formula	symmetry	system	theory	remark	result	lab value
GaCrO3	R-3	-	HSE06	-	theoretical lowest direct bandgap 5.14 eV; theoretical density 5.84 g/cm^3; E_hull (compound itself excluded from the hull) 24 meV per atom	-
AgAu3Sc4O8	P63/mmc	-	HSE06	-	volume 14 Å³ per atom	-
MgNi5P2	Immm	-	r2SCAN	-	formation energy from the elements -0.5 eV/atom	-
Gd2O3	R-3m	-	r2SCAN, with faces that a learned potential relaxed and DFT didn't	-	nanoparticle formation energy ΔE_f at a size of 5 nm, using slab models relaxed only with a machine-learned interatomic potential -3.506 eV/atom	-
Zr5Pb2B8	R-3m	-	r2SCAN	-	bulk modulus 114 GPa	-
tribarium phosphate	R-3m, #166	-	r2SCAN	-	donor level depth E_C − E_D (hydrogenic model) 177.63 meV; donor Bohr radius 3.7 Å; static relative permittivity ε_r screening a point charge 13.5	-
GaAl4Cr2V5O18	P-1	-	r2SCANh	-	maximum atomic magnetic moment μ_max 2.40 Bohr magnetons; magnetisation μ_0M 0.00 T; E(lowest non-FM order) − E(FM) -29 meV per magnetic atom	-
Au3 La3 Sb4	I-43d, #220	-	r2SCAN+rVV10	-	net magnetization 0.0 μB per atom	-
Co16 O32 Pd1 Sr7	Pm, #6	-	r2SCAN+U	-	theoretical density 5.86 g/cm^3; E_hull (compound itself excluded from the hull) 96 meV per atom	-
Bi18 In5 O1 Zr30	P-31m, #162	-	r2SCAN	-	volume 23 Å³ per atom	-
Li2PtSn	F-43m	(111) surface	r2SCAN	-	γ_surf 0.8 J/m2	-
B5 Mg2 V1	Cmcm, #63	(151) surface	r2SCAN	-	vacuum work function 3.9 eV	-
Ruddlesden-Popper Ba2PbO4	I4/mmm	-	HSE06	-	theoretical electronic band gap 2.5 eV	optical gap 1.45 eV (from a Tauc plot, at an unstated temperature, by diffuse reflectance, on a powder)
Nb4O5	I4/m	(110) surface	r2SCAN	perhaps lowered by a distortion	γ_surf 0.8 J/m2	-
Cu1 K1 S3 Zr1	Cmcm, #63	-	HSE06	-	theoretical electronic band gap 1.5 eV	optical gap 1.4 eV (at an unstated temperature, by diffuse reflectance, on a powder)
Al2 Ga4 O7	Cmc21, #36	-	HSE06	-	volume 14 Å³ per atom	-
Al2 Ga2 Mn1 Re3 Si4	P4mm, #99	(100) surface, spin-unpolarized	r2SCAN	-	γ_surf 2.5 J/m2	-
Cs4Nb20S41	R3m	-	r2SCAN+rVV10	-	net magnetization 0.0 μB per atom	-
Cd2 Os2 Ti3	I4/mmm, #139	-	r2SCAN	-	formation energy from the elements -0.4 eV/atom	-
NaBiS2	R-3m	-	r2SCAN+rVV10	-	formation energy from the elements -0.9 eV/atom	-
Co2 Fe1 Pd3	P4/mmm, #123	-	r2SCAN	-	maximum atomic magnetic moment μ_max 2.98 Bohr magnetons; magnetisation μ_0M 1.11 T; abs((N_↑ − N_↓)/(N_↑ + N_↓)) at E_F 57 %; E(lowest non-FM order) − E(FM) 5 meV per magnetic atom	-
Mg2 Zr1	P-3m1, #164	-	r2SCAN	-	theoretical density 3.37 g/cm^3; E_hull (compound itself excluded from the hull) 36 meV per atom; cohesion energy 3.01 eV/atom; total DOS at the Fermi energy 0.55 per eV per atom	-
Co2 Lu1 Si2 Zr1	P21/m, #11	(10-1) surface	r2SCAN	-	γ_surf 1.7 J/m2	-
Ba2 Cu2 S5 Th1	C2/m, #12	-	an optimally tuned hybrid with spin-orbit coupling	-	theoretical electronic band gap 2.2 eV	band gap 1.86 eV (single crystal, single-crystal optical measurement)